Calculated properties

Ge3 Si1 (P-6m2, no. 187)
functional: DFT-PBEsol
remark: without LO-TO splitting
top zone-centre optical mode: 400 cm^-1

Ge1 Si7 (Pmm2, no. 25), under 2 GPa
functional: DFT-PBEsol
remark: without LO-TO splitting
top zone-centre optical mode: 512 cm^-1

K2NaAlF6 (Fm-3m), +1.5% biaxial strain in the (111) plane, other dimensions held
functional: DFT-PBE
remark: without LO-TO splitting
top zone-centre optical mode: 537 cm^-1
expt.: unstrained K2NaAlF6 (Fm-3m): highest zone-centre phonon = 590 cm⁻¹ (infrared band)

In1 O4 Sc1 Zn1 (R3m, no. 160)
functional: MACE-MPA-0 (machine-learned potential)
remark: without LO-TO splitting
top zone-centre optical mode: 561 cm^-1

Al1 C1 Ga1 O1 (P3m1, no. 156), ε_[0001] = +2.4%, uniaxial
functional: MACE-MPA-0 (machine-learned potential)
remark: doubtful: it relaxed to a cell whose proportions differ from the given one's by over 8%; without LO-TO splitting
top zone-centre optical mode: 650 cm^-1

bismuth oxyselenide (I4/mmm, no. 139), +4.5% uniaxial deformation along [001], cell otherwise fixed
functional: PBE+D3(BJ)
remark: without LO-TO splitting
top zone-centre optical mode: 432 cm^-1

Ga8 S1 Se7 (P3m1, no. 156)
functional: PET-MAD-S 1.6+D3(BJ) (machine-learned potential)
remark: without LO-TO splitting
top zone-centre optical mode: 329 cm^-1

TlAlPAs (P3m1)
functional: PBE+D3(BJ)
remark: without LO-TO splitting
top zone-centre optical mode: 375 cm^-1

Li2 Nb1 O6 Sb1 (R-3, no. 148)
functional: PET-MAD-S 1.6 (machine-learned potential)
remark: without LO-TO splitting
top zone-centre optical mode: 843 cm^-1

zinc-blende cadmium(II) selenide (F-43m, no. 216)
functional: DFT-r2SCAN
remark: without LO-TO splitting
top zone-centre optical mode: 164 cm^-1
expt.: zone-centre TO phonon = 169 cm⁻¹ (zincblende, 300 K)

Ti2PtPdSi4 (Pm)
functional: MACE-MPA-0 (machine-learned potential)
remark: doubtful: it relaxed to a cell whose proportions differ from the given one's by over 8%; without LO-TO splitting
top zone-centre optical mode: 326 cm^-1

Ba2MnFeO6 (P4/mmm)
functional: SevenNet-0 (machine-learned potential)
remark: without LO-TO splitting
top zone-centre optical mode: 412 cm^-1

Ge6 S1 Se2 Te3 (C2/m, no. 12)
functional: PET-OMat-S (machine-learned potential)
remark: without LO-TO splitting
top zone-centre optical mode: 171 cm^-1

S1 Se1 Si1 (P3m1, no. 156), [1-100]–[0001] shear strain: +0.75%
functional: PBE+D3(BJ)
remark: without LO-TO splitting
top zone-centre optical mode: 516 cm^-1

C1 Si3 (P3m1, no. 156)
functional: GFN1-xTB (tight binding)
remark: without LO-TO splitting
top zone-centre optical mode: 631 cm^-1

Cu2 Ga1 O4 Sc1 (P-3m1, no. 164), cell parameters taken from ScCu2InO4
functional: DFT-r2SCAN
remark: without LO-TO splitting
top zone-centre optical mode: 677 cm^-1

Al2 Cu1 Ni1 (P4/mmm, no. 123), biaxially strained by +3.6% in the (001) plane
functional: PW91
remark: without LO-TO splitting
top zone-centre optical mode: 386 cm^-1

L10 PtZn, biaxially strained by +1% in the (001) plane
functional: DFT-PBE
remark: without LO-TO splitting
top zone-centre optical mode: 189 cm^-1

GeZnTe2 (R-3m)
functional: DFT (LDA)
remark: without LO-TO splitting
top zone-centre optical mode: 167 cm^-1

La2 Mg1 O6 Si1 (P4/mmm, no. 123)
functional: SevenNet-l3i5 (machine-learned potential)
remark: without LO-TO splitting
top zone-centre optical mode: 887 cm^-1

B1 calcium monoselenide
functional: DFT-PBE
remark: without LO-TO splitting
top zone-centre optical mode: 169 cm^-1
expt.: highest zone-centre phonon = 168 cm⁻¹ (single crystal, infrared reflection)

Zn6GaSb (P-6m2)
functional: PET-OMAD-S (machine-learned potential)
remark: without LO-TO splitting
top zone-centre optical mode: 199 cm^-1

gamma-copper monochloride
functional: DFT-r2SCAN
remark: without LO-TO splitting
top zone-centre optical mode: 163 cm^-1
expt.: highest zone-centre phonon = 166 cm⁻¹ (4.2 K, inelastic neutron scattering)

silicon(IV) oxide (C2/c, no. 15), ε_[010] = -1.5%, uniaxial
functional: DFT-PBEsol
remark: without LO-TO splitting
top zone-centre optical mode: 1236 cm^-1
expt.: unstrained SiO2 (P42/mnm): highest zone-centre phonon = 966.2 cm⁻¹ (Raman)